Simulation summary

[rMS-RPBEl] Zr8Au2GaPd [P422]: calculated bandgap energy = 0.0 eV
[HSE12s] La4PtZn2Pd [Pmm2]: calculated bandgap energy = 0.0 eV
[OFR2] GaCu2Ag [P4/mmm, #123]: calculated bandgap energy = 0.0 eV
[DD-r²SCANH] BN [P-6m2]: calculated bandgap energy = 6.7 eV [expt.: optical gap = 6.04 eV (deep-UV cryogenic micro-photoluminescence of the exciton)]
[hybrid DFT (HSE06)] Zr2S2SeTe [Cm]: calculated bandgap energy = 0.5 eV
[DFT (PBEsol)] SnHg3S4 [Fmm2, #42]: calculated bandgap energy = 0.4 eV
[DFT (r2SCAN)] Hf4NbGa3 [I4/mmm, #139]: calculated bandgap energy = 0.0 eV
[B3PW91] Cs3RhF6 [C2/m, #12], -1% uniaxial strain along [010]: calculated bandgap energy = 4.8 eV